DFT results

- CoFeNi (I4mm, No. 107): MACE-MPA-0 (machine-learned potential) (remark: without LO-TO splitting) highest phonon wavenumber at q = 0 (without LO–TO splitting) 223 1/cm
- KLiSe (P4/nmm, No. 129), +1.6% uniaxial strain parallel to [100]: DFT-PBEsol (remark: without LO-TO splitting) highest phonon wavenumber at q = 0 (without LO–TO splitting) 367 1/cm
- MgGe2ZrO5 (P3m1), -0.75% biaxial strain in the (0001) plane: r2SCAN+rVV10 (remark: without LO-TO splitting) highest phonon wavenumber at q = 0 (without LO–TO splitting) 772 1/cm
- CdSe2Zn (R3m, No. 160), +2% equibiaxial strain in (0001): PET-OMAD-S+D3(BJ) (machine-learned potential) (remark: without LO-TO splitting) highest phonon wavenumber at q = 0 (without LO–TO splitting) 218 1/cm
- chalcopyrite InLiTe2 (I-42d, No. 122): DFT-PBE (remark: without LO-TO splitting) highest phonon wavenumber at q = 0 (without LO–TO splitting) 305 1/cm
- Ga4PN3 (P-43m): DFT-PBE (remark: without LO-TO splitting) highest phonon wavenumber at q = 0 (without LO–TO splitting) 532 1/cm
- CN2Sr6Te (P4/mmm, No. 123): DFT-PBEsol (remark: without LO-TO splitting) highest phonon wavenumber at q = 0 (without LO–TO splitting) 451 1/cm
- ClNa: DFT-PBEsol (remark: without LO-TO splitting) highest phonon wavenumber at q = 0 (without LO–TO splitting) 168 1/cm; vs measured: ClNa (Fm-3m): highest zone-centre phonon = 164 cm⁻¹ (film, far-infrared transmission)
- B2La (P6/mmm, No. 191), +3% equibiaxial strain in (11-20): DFT-r2SCAN (remark: without LO-TO splitting) highest phonon wavenumber at q = 0 (without LO–TO splitting) 728 1/cm
- Y2CdS4 (I-42d): PET-OMAD-S (machine-learned potential) (remark: without LO-TO splitting) highest phonon wavenumber at q = 0 (without LO–TO splitting) 331 1/cm
- SiGe (P63mc): PET-OMat-S (machine-learned potential) (remark: without LO-TO splitting) highest phonon wavenumber at q = 0 (without LO–TO splitting) 471 1/cm; vs measured: Si0.5Ge0.5 (diamond-type random alloy, Fd-3m): highest zone-centre phonon = 490 cm⁻¹ (film, 300 K, Raman scattering)
- wurtzite ZnS (P63mc): DFT-PBEsol (remark: without LO-TO splitting) highest phonon wavenumber at q = 0 (without LO–TO splitting) 337 1/cm; vs measured: ZnS (F-43m): highest zone-centre phonon = 277 cm⁻¹ (Raman scattering at room temperature)